crystal	symmetry	system	method	remark	result	measured
GeSi₁₁	P4̄m2	-	GFN1-xTB (tight binding)	-	bulk modulus 83 GPa	-
zirconium titanate(100)	Pmn2₁	3.9 Å thick	PBE	-	surface energy 0.37 J/m²	-
CoCu₃	Pmmm	-	PBEsol	-	magnetic moment 0.38 μB per atom	-
SnGeO4	P21/c	(010) surface, 7.0 Å film	PBE	-	ionization energy 8.03 eV	-
Pd4S	P-421c	(100) surface, 5.1 Å film	PBEsol	-	calculated band gap 0.00 eV	-
Ca₁₂N₄As₃P	Pm	-	PBEsol	-	mean distance from As to its 12 nearest neighbours 3.338 Å; mean distance from P to its 12 nearest neighbours 3.325 Å	-
SnSi₃C₄	P3m1	-	HSE06@PBE	-	calculated band gap 1.95 eV	-
RuIrO₄	P4̄2₁m	-	r²SCAN	-	lattice constant a 4.492 Å; lattice constant c 6.296 Å	-
hexagonal zinc thioindate	P6₃mc	-	PBE+D3(BJ)	-	volume 22.7 Å³ per atom	volume 22.63 Å³/atom (diffraction)
SC16 GaAs	Pa-3	(110) surface, 4.9 Å film	HSE06	doubtful: the cells may differ in a second way, such as a distortion that only some of them made, so their differences needn't come from the stated change	electron affinity 4.13 eV	GaAs (F-43m): electron affinity 4.07 eV (single crystal, (110) face, photoelectric threshold minus gap)
ZrSnS2Se2	P2/m	-	r²SCAN+rVV10	doubtful	density of states within about 0.4 eV of the Fermi level 0.100 states/eV per atom	-
GaAl₂N₃	Cmc2₁	Hg_Ga center, substituted fraction x = 1/4	LDA	doubtful: it includes the strain energy of another functional's geometry	substitution energy 5.15 eV	-
Y2Sc2InN5	R-3m	-	MACE-MPA-0+D3(BJ) (machine-learned potential)	-	shear modulus (Hill average) 129.8 GPa; Young's modulus (Hill average) 316.4 GPa; elastic constant C11 374.7 GPa; elastic constant C12 106.9 GPa; elastic constant C13 91.41 GPa; elastic constant C33 359.9 GPa	-
Ta₃Nb₂C₅	C2/m	W_Ta center (site 1 of 2), 11.1% W substitution	PBEsol	-	density of states within about 0.4 eV of the Fermi level 0.341 states/eV per atom	-
lithium gallium disulfide(112̄0)	P3m1	7.6 Å thick	PBEsol	-	calculated band gap 1.99 eV	bulk LiGaS2 (Pna21): band gap 4.15 eV
trirutile-type magnesium ditantalate(001)	-	9.2 Å thick	PBE	-	electron affinity 4.80 eV	-